Computed values

compound  space group  case  theory  remark  result  expt.
tantalum vanadium oxide (Ta3VO10)  #81  -  GGA-PBE  doubtful  CBM effective mass 0.76 mₑ  -
1T-platinum(IV) selenide  #164  -4.5% biaxial strain in the (0001) plane, other dimensions held  r²SCAN  -  mean density of states in a window of roughly ±0.2 eV centred on EF 0.224 states/eV per atom  -
PtCoSi  F-43m  -  GGA-PBEsol  -  transverse wave speed cT in a polycrystalline solid 2.616 km s⁻¹; Debye temperature from elastic wave velocities 367.3 K  -
WSeTe  #186  -1.5% biaxial strain in the (0001) plane  PBE+D3(BJ)  -  lowest zone-center optical phonon frequency (negative if imaginary) 28.35 cm⁻¹; average high-frequency dielectric constant 15.24  -
LiSi2N3  #36  +3.38% shear strain between [100] and [001]  HSE06@PBE  -  calculated band-gap energy 6.51 eV  unstrained LiSi2N3 (Cmc21): band gap 6.4 eV (powder)
cadmium mercury zinc selenide (CdHgZn3Se5)  #44  -  r²SCAN  -  CBM effective mass 0.08 mₑ  -
GeSiO4  #9  -1.6% biaxial strain in the (001) plane  GGA-PBE  -  average volume per atom 15.7 Å^3/atom  -
Li2ClI  #166  -2.4% biaxial strain in the (10-10) plane  GW (G0W0@PBE)  -  calculated minimum direct band gap 5.138 eV  -
WReS2Se2  #187  +1.6% biaxial strain in the (11-20) plane  PBE+D3(BJ)  -  ε⊥ (normal to the (11-20) plane) -0.297 %  -
Hg2Zn2S3Se  #156  -  PET-OMat-S (machine-learned potential)  -  G_Hill 21.60 GPa; E_VRH 57.07 GPa; elastic stiffness constant C11 76.61 GPa; elastic stiffness constant C12 38.43 GPa; elastic stiffness constant C13 36.52 GPa; elastic stiffness constant C33 106.0 GPa  -
Li8VO5F  #173  -  PBE+U  -  largest single-site spin moment (m_max) 1.850 μB  -
Pt (platinum)  -  -  GGA-PBE  -  mean density of states in a window of roughly ±0.2 eV centred on EF 1.887 states/eV per atom; avg. Fermi velocity vF 4.043 10⁵ m/s; G_Hill 54.85 GPa; E_VRH 153.3 GPa; elastic stiffness constant C11 308.4 GPa; elastic stiffness constant C12 220.7 GPa  shear modulus 61 GPa (fcc, commercial purity), Young's modulus 172 GPa (in tension), C11 346.7 GPa (cubic, single crystal), C12 250.7 GPa (single crystal, 300 K)
MgCdZnO3  Cm  -  GGA-PBE  -  mh* (harmonic average over directions) 0.562 mₑ  -
hafnium platinum silicide (HfPtSi)  #216  +2% biaxial strain in the (110) plane, other dimensions held  GGA-PBE  -  lowest zone-center optical phonon frequency (negative if imaginary) 161.3 cm⁻¹; average high-frequency dielectric constant 16.19; n_avg (long-wavelength limit, mean over directions) 4.024  -
InGaPSb  #25  +1% biaxial strain in the (001) plane  PBE+D3(BJ)  -  E_strain 1.213 meV/atom; ⟨σ∥⟩ (tension positive) 0.815 GPa  -
W2Se3Te  #156  -  LDA  -  calculated minimum direct band gap 1.124 eV  -
palladium cobalt silicide (Pd3Co5Si8)  #8  -  GGA-PBE  -  average distance from the Pd site to its 10 nearest neighbors 2.618 angstrom  -
vanadium(IV) oxide(R)  -  -  GGA-PBEsol  -  ρ 4.791 g cm⁻³; ⟨dNN⟩ 1.903 angstrom; unit cell dimension a 4.529 angstrom; lattice constant c 2.803 angstrom; average distance from the V site to its 6 nearest neighbors 1.907 angstrom  density 4.65 g/cm³ (tetragonal, theoretical density), a = 4.55, c = 2.86 Å (rutile R, high-temperature phase)
intermetallic PdFe2  #194  -  WC  -  magnetization M 1.96 Bohr magnetons per atom  -
ScAlN2  Cm  +3% uniaxial strain along [001], other dimensions held  GGA-PBE  -  E_strain 4.972 meV/atom; longitudinal stress in uniaxial tension (+) or compression (−) 4.565 GPa  -
NiAs2 (nickel diarsenide)  #225  +1.5% uniaxial strain along [110]  MACE-MPA-0 (machine-learned potential)  -  average volume per atom 17.2 Å^3/atom  unstrained NiAs2 (Pnnm): volume 16.29 Å³/atom (diffraction)
Cs2SeBr6 (cesium hexabromoselenate(IV))  #225  -  HSE06@PBE  -  calculated band-gap energy 2.59 eV  -
intermetallic FeCoNi  #156  -3% uniaxial strain along [0001]  GGA-PBEsol  -  average volume per atom 10.5 Å^3/atom  -
Cu (copper)  -  +1% biaxial strain in the (001) plane  GGA-PBEsol  -  average volume per atom 11.4 Å^3/atom  unstrained Cu (Fm-3m): volume 11.49 Å³/atom (180 K, diffraction)
indium gallium aluminum nitride (InGaAl2N4)  #187  at 4 GPa  PBE+D3(BJ)-ATM  -  CBM effective mass 0.18 mₑ  -
titanium zirconium tin oxide (Ti2ZrSnO8)  #82  +2.4% uniaxial strain along [001]  GGA-PBEsol  -  calculated minimum direct band gap 2.413 eV  -
low quartz (silicon dioxide)  -  -  r²SCAN  doubtful: it includes the strain energy of another functional's geometry  energy per atom referenced to the P41212 structure -8.65 meV/atom  -
palladium nickel silicide (PdNiSi2)  #6  -  GGA-PBEsol  -  ΔEf -0.58 eV atom⁻¹  -
AlBN2  #156  -  GGA-PBE  -  calculated minimum direct band gap 5.051 eV  -
CrGa4  Im-3m  -  GGA-PBE  -  average volume per atom 18.4 Å^3/atom  -
Ge5SSe2Te2  #1  -  HSE  doubtful: it includes the strain energy of another functional's geometry  energy measured from that of the Cm ordering with an unlike-pair fraction of 0% -13.21 meV/atom  -
manganese cobalt boride (MnCoB2)  #11  -  PW91  -  magnetization M 0.45 Bohr magnetons per atom  Co0.5Mn0.5B (alloy, Pnma): saturation moment per atom 0.4245 μB (VSM)